Compound	Symmetry	System	Functional	Remark	Result	measured
Zr2SrBaO6	P4/mmm	-	DFT (r2SCAN)	-	theoretical band gap 3.8 eV	-
WZrC	P3m1	-	LAK	-	density of states within about 0.4 eV of the Fermi level 0.369 states/eV per atom	-
SnSi7	P-43m	-	AM05	-	theoretical gap between filled and empty levels 0.121 eV	-
In3NPAs	P3m1	neutral phosphorus-site vacancy (V_P), 24-atom cell, μ_i = μ_i(pure element)	DFT (r2SCAN)	-	defect formation energy 2.2 eV	-
Hg4CdS5	I-4m2	neutral cadmium self-interstitial (Cd_i), 30-atom cell, μ_i = μ_i(pure element)	DFT-LDA	doubtful: it includes the strain energy of another functional's geometry	defect formation energy 2.0 eV	-
MoWN2	P63/mmc	-	DFT (PBEsol)	-	density of states within about 0.4 eV of the Fermi level 0.364 states/eV per atom	-
ZrNbC2	R-3m	W substituting for Nb, 1 in 7	DFT-LDA	doubtful: it includes the strain energy of another functional's geometry	substitution energy 1.2 eV	-
PbZr3Hf2	P-6m2	neutral zirconium self-interstitial (Zr_i), 24 atoms/cell	DFT (PBEsol)	-	density of states within about 0.4 eV of the Fermi level 0.921 states/eV per atom	-
orthorhombic PtSi	Pnma	-	PW91	-	energy of formation -0.6 eV per atom	formation enthalpy -120 kJ/mol, or -0.62 eV/atom (298.15 K)
SiGe5C2	P-42m	-	DFT (PBE)	-	longitudinal speed of sound in a polycrystal 6.103 km/s; transverse speed of sound in a polycrystal 3.659 km/s; elastic Debye temperature 466.6 K	-
TiZrN2	R-3m	niobium substituting for zirconium (Nb_Zr), 1 in every 7 substituted	RPBE	doubtful: it includes the strain energy of another functional's geometry	substitution energy 1.5 eV	-
In4Ga4Se6TeS	Amm2	-	MACE-MPA-0 (machine-learned potential)	doubtful: the cell and its end members may not have kept one structure	energy of mixing from In2Ga2Se3Te and In2Ga2Se3S in the Fmm2 structure 3.402 meV/atom	-
MgCdTe2	P3m1	neutral cadmium-site vacancy (V_Cd), 36-atom cell, μ_i = μ_i(pure element)	MACE-MPA-0+D3(BJ) (machine-learned potential)	-	defect formation energy 1.6 eV	-
Pb6S5Se	C2/m	-	DFT (PBE)	-	shortest distance between two atoms 2.980 Å	-
HfZrTiS6	R3	sheet, 1 layer	r2SCAN+D3(BJ)	-	ionization potential 6.5 eV	-
(111)-oriented L12 SnPd3 surface	-	film 9.3 angstroms in thickness	DFT (PBE)	-	surface energy 1.1 J/m²	-
(110)-oriented GaSb-I surface	-	film 4.3 angstroms in thickness	DFT-LDA	-	surface energy 0.5 J/m²	-
Al2CuIr	Cmme	neutral copper-site vacancy (V_Cu), 32-atom cell, μ_i = μ_i(pure element)	DFT (PBE)	-	defect formation energy 0.7 eV	-
Al4P3As	I-42m	(001) biaxial strain, ε_∥ = -0.5%	DFT (PBEsol)	-	lattice constant a 5.495 Å; lattice constant c 11.10 Å	-
(10-10)-oriented SnTiCu surface	P63mc	film 15.3 angstroms in thickness	DFT (PBE)	-	mean distance to the nearest neighbour 2.671 Å; distance between the film's outermost nuclei 14.24 Å; shortest distance between two atoms 2.554 Å	-
SnGe	F-43m	-	DFT (PBE)	-	density of states within about 0.4 eV of the Fermi level 0.077 states/eV per atom	-
PdAs2	C2/c	Au substituting for Pd, 1 in 18	DFT-LDA	-	theoretical widest gap near the Fermi level 0.274 eV; theoretical gap between filled and empty levels 0.000 eV	-
(100)-oriented Zr2SiGe surface	Pmn21	film 11.5 angstroms in thickness	DFT (PBEsol)	-	density of states within about 0.2 eV of the Fermi level 0.448 states/eV per atom	-
Sn3HfS8	C2/m	-	PET-OMat-S+D3(BJ) (machine-learned potential)	-	volume 22 Å³ per atom	-